NaCs3Te (Pm-3m); GGA-PBEsol; volume 78 Å³ per atom
ScLa4 (I4/m); r²SCAN; volume 34 Å³ per atom
RbAlPH (P63mc), +1.5% biaxial strain in the (0001) plane; B3LYP+SOC; volume 23 Å³ per atom
ZnCP2 (C2/m); rVV10; volume 19 Å³ per atom
BaCa3O4 (P4/mmm); DFT-LDA; volume 15 Å³ per atom
GaAl6N3As4 (R3m); r²SCAN+SOC; volume 17 Å³ per atom
L12 Fe3Ge, biaxial ε_∥ = -0.8%, (001) plane; GGA-PBEsol; volume 11 Å³ per atom; vs measured: unstrained Fe3Ge (P63/mmc): volume = 12.21 Å³/atom (diffraction)
GeTiO4 (Cc), biaxial ε_∥ = -2%, (100) plane; GGA-PBEsol; volume 20 Å³ per atom
HgSnSeTe (P6_3mc); rVV10; volume 35 Å³ per atom
Cd8S6SeTe (R3m), +2% [0001] uniaxial strain; HSE; volume 27 Å³ per atom
ZrSe2 (R-3m), biaxial ε_∥ = -1.5%, (0001) plane; BEEF-vdW; volume 28 Å³ per atom
Ga4Ge2TeSe (I-4); PET-MAD-S 1.6 (machine-learned potential); volume 25 Å³ per atom
In2Al (P4/mmm); SOGGA; volume 23 Å³ per atom
AlGa4As3Sb2 (R3m); r²SCAN+SOC; volume 25 Å³ per atom
WNbSiC3 (P3m1), biaxial ε_∥ = -1.6%, (10-10) plane; r²SCAN-L; volume 12 Å³ per atom
GaBNAs (Pmc2_1); GGA-PBEsol; volume 13 Å³ per atom